PBEsol0 gives ordered Mg0.5Cd0.5Te (P-4m2) (+1.5% equibiaxial strain in (001)) a calculated min. direct gap of 2.728 eV.

r2SCAN+rVV10 gives BaMnSn (P4/nmm) a maximum local spin moment of 4.393 Bohr magnetons.

SevenNet-0 (machine-learned potential) predicts that tantalum pentoxide (C2/m) (-2% equibiaxial strain in (100)) (remark: doubtful: it relaxed to a cell whose proportions differ from the given one's by over 8%) has a ΔE vs. the undeformed cell of 5.220 meV atom⁻¹ and a mean in-plane stress (negative in compression) of -2.239 GPa.

PET-OMat-S (machine-learned potential) predicts that ScAlSi (I4/mmm) has a lowest zone-center optical phonon frequency (negative if imaginary) of 139.6 cm^-1.

HSE06 gives Au2Al (Fm-3m) a calculated band gap of 0.00 eV. Experiment gives Au2Al (phase not stated) a band gap of 0 eV (metallic, no gap).

MACE-MPA-0 (machine-learned potential) gives Rh2PtInB (P4/mmm) a formation energy per atom of -0.41 eV per atom.

r2SCAN predicts that ramsdellite titanium dioxide (at 20 GPa) has a mean atomic volume of 8.7 Å^3/atom. In experiments on TiO2 (Pnma) at ambient pressure, the volume is 11.43 Å³/atom (diffraction).

PBEsol predicts that MnRhPtSn (F-43m) (remark: without LO-TO splitting) has a top zone-centre optical mode of 194 cm^-1.

PBEsol gives In2Au2Pd (P-3m1) a mean atomic volume of 20.0 Å^3/atom.

HSE06 predicts that ZrTaSi (I4/mmm) (sheared by +4.5% between the [001] and [100] axes) has an average DOS within approximately ±0.2 eV of the Fermi level of 0.356 states/eV per atom, a ΔE vs. the undeformed cell of 11.31 meV atom⁻¹ and a shear stress of 4.441 GPa.

r2SCAN predicts that InAl2PAs2 (Cm) has a formation energy per atom of -0.57 eV per atom.

LDA gives germanium selenide (P3m1) (with the lattice vectors of GeS) (remark: without LO-TO splitting) a top zone-centre optical mode of 261 cm^-1. In the lab, unstrained GeSe (gamma, hexagonal layered, P63mc) shows a highest zone-centre phonon of 269 cm⁻¹ (Raman spectroscopy).